Calculated properties

Within DFT (PBE), the (11-20) CoNiSi4 surface (#166) (d_slab = 7.5 Å) (remark: doubtful: it includes the strain energy of another functional's geometry) is found to have a surface energy γ of 1.53 J m⁻².

Within DFT (PBEsol), a neutral P vacancy in Li2TaPO6 (R3) (40-atom cell, from the pure elements) is found to have a formation enthalpy of 15.53 eV.

Within AM05, FeCoPd (#107) is found to have a total magnetic moment per atom of 1.63 μ_B/atom.

A sheet of Cu2SO was studied in DFT (PBE), where its workfunction equals 5.06 eV.

Within r2SCAN meta-GGA, the (11-20) Cd2HgSeTe2 surface (#156) (d_slab = 6.7 Å) is found to have an EA of 3.85 eV.

Within DFT (PBEsol), cotunnite (PbCl2) (#62) is found to have a lattice parameter along the a axis of 7.539 Å, a b lattice parameter of 4.485 Å, a cell length c of 9.066 Å, a ρ of 6.025 g/cm³, an average distance from each atom to its closest neighbor of 2.849 Å and a closest atom–atom distance of 2.831 Å. In the lab, PbCl2 (Pnma) shows a = 7.608, b = 4.525, c = 9.03 Å (on the paper's own axes) and a density of 5.8 g/cm³ (cotunnite, specific gravity).

Within rSCAN, a two-dimensional crystal of BiSbSeTe2 (#160) (1 ML) (remark: doubtful) is found to have an ionization potential of 5.36 eV.

Co2Al3 (#12) was studied in DFT (PBE) (remark: doubtful: it includes the strain energy of another functional's geometry), where its formation enthalpy equals -0.35 eV per atom.

Cd2SeS (P-4m2) was studied in PET-OMAD-S (machine-learned potential), where its cell volume per atom equals 26.4 Å³ per atom.

Neutral antisite gallium on the scandium sublattice (6-fold site) in GaScO3 (#8) (30 atoms per supercell) was studied in PBE0+D3(BJ)-ATM, where its calculated maximum gap around the Fermi energy equals 4.977 eV and its calculated energy gap between occupied and unoccupied states equals 4.977 eV.

A two-dimensional crystal of Ga2TeSe (#186) (2-layer slab) was studied in DFT-LDA, where its calculated smallest direct gap equals 0.913 eV. Measurements on GaTe0.5Se0.5 (alloy, monoclinic, C2/m) find a band gap of 1.8 eV (nanostructure, photoluminescence).

alpha-Cr2O3 was studied in DFT-LDA, where its maximum local spin moment equals 2.433 μB. In the lab, Cr2O3 (R-3c) shows an ordered moment of 2.76 μB (for Cr, extrapolated to 0 K).